Calculations on RhAg3Cu4 (space group P2/m) with HSE06 yield a computed band gap of 0.0 eV. With rVV10, we obtain for TiSHI (space group R3m) an extinction coefficient at 193 nm of 1.003. With r²SCAN, we obtain for Mg3Zn3S4Te2 (space group P3m1) a formation energy of -1.0 eV/atom. With r²SCAN, we obtain for Ag5SbS4 (space group C2/m) a volume of 20 Å³/atom. Experimentally, Ag5SbS4 (Cmc21) has a volume of 20.80 Å³/atom (diffraction). With HSE06, we obtain for the scandium gallium nitride Sc5GaN6 (space group C2/m) a computed band gap of 1.5 eV. With r²SCAN, we obtain for beryllium silicon nitride (BeSiN2) (space group P3m1) a formation energy of -1.3 eV/atom. With r²SCAN+D3(BJ), we obtain for titanium triselenide (TiSe3) (space group Cmcm) (-2.4% isotropic strain within the (010) plane) a computed band gap of 0.0 eV. With HSE06, we obtain for SnPtS3Se (space group Pm) a computed band gap of 1.5 eV. Calculations on intermetallic NiPtIr12 (space group P-1) with PET-OMat-S (machine-learned potential) yield a shear modulus (Hill average) of 184.6 GPa, a Young's modulus (Hill average) of 463.5 GPa, a Poisson's ratio (Hill average) of 0.256, a longitudinal speed of sound in a polycrystal of 5.157 km/s, a transverse speed of sound in a polycrystal of 2.955 km/s and an elastic Debye temperature of 402.0 K. With r²SCAN, we obtain for TbYIn2Al4 (space group P4/mmm) a bulk modulus of 72 GPa. With LDA, we obtain for the iron rhodium silicide FeRh4Si2 (space group R-3m) a net magnetic moment of 0.5 μB/atom. With r²SCAN, we obtain for intermetallic La3RuGa (space group Fmmm) a density of states within about 0.2 eV of the Fermi level of 0.658 states/eV per atom.